DFT results

Formula & Space group & System & observed & Functional & Remark & Result \\
\hline
tetragonal Ti-Ag compound Ti2Ag (001) & I4/mmm & 11.9 Å film & - & GGA-PBE & - & density of states within about 0.2 eV of the Fermi level 1.702 states/eV per atom \\
tetragonal K2AlInTe4 (potassium aluminum indium telluride) & I-42m & - & - & PBE+D3(BJ) & - & mean electron mass 0.31 m_e \\
CdHgTe2 & P3m1 & neutral Cd-on-Te antisite (next to 1 Cd and 3 Hg), 36-atom cell, from the pure elements & - & GGA-PBEsol & doubtful & defect formation energy 1.94 eV \\
In2PAs & P3m1 & (11-20) surface, 4.2 Å film & - & GGA-PBEsol & - & electron affinity 3.62 eV \\
cubic B4Sb3As & P-43m & - & - & GGA-PBE & - & birefringence (extraordinary less ordinary index) 0.000 \\
rock salt YBi (110) & - & 11.0 Å film & - & WC & - & density of states within about 0.2 eV of the Fermi level 0.332 states/eV per atom \\
tetragonal Nb-Ni-Zn compound Nb3NiZn (110) & I4mm & 4.7 Å film & - & GGA-PBE & - & density of states within about 0.2 eV of the Fermi level 1.127 states/eV per atom \\
monoclinic In3GaSc2N6 (indium gallium scandium nitride) & Cm & - & - & GGA-PBEsol & - & hole mass (harmonic mean over directions) 0.450 m_e \\
scheelite-type PbWO4 (001) & - & 11.9 Å film & - & GGA-PBE & - & ionization energy 7.17 eV \\
L21 NbFe2Al & - & neutral vacant Nb site (Va_Nb), 32-atom cell, from the pure elements & - & optB86b-vdW & - & defect formation energy 4.72 eV \\
Si3GeSn2 & Imm2 & Co substituting for Si (next to 4 Sn), 1 in 15 & - & SevenNet-0 (machine-learned potential) & - & substitution energy 1.35 eV \\
rhombohedral AlBN2 (11-20) & R3m & 8.6 Å film & - & GGA-PBE & - & mean distance to the nearest neighbour 1.598 Å; distance between the film's outermost nuclei 7.469 Å; shortest distance between two atoms 1.464 Å \\
2H-WS2 & P6_3/mmc & sheet, 4 layers & WS2 (monolayer 1H, P63/mmc): optical gap = 2.1 eV (monolayer, 78 K, photoluminescence) & HSE06@PBE & - & calculated band gap 1.64 eV \\
Ti3MoSi4 & Pmmm & neutral Mo-on-Ti antisite (site 3 of 3), under -1.5% of biaxial strain in the (010) plane (on the ordered crystal's own axes), 32-atom cell, from the pure elements & - & PET-MAD-S 1.6 (machine-learned potential) & - & defect formation energy 1.23 eV \\
orthorhombic ZrTi3Si4 (zirconium titanium silicide) & Pmmm & - & - & GGA-PBE & - & density of states within about 0.4 eV of the Fermi level 0.595 states/eV per atom \\
tetragonal ZrGeSb & P4/nmm & neutral vacant Ge site (Va_Ge), 24-atom cell, from the pure elements & - & DFT-LDA & - & defect formation energy 2.16 eV \\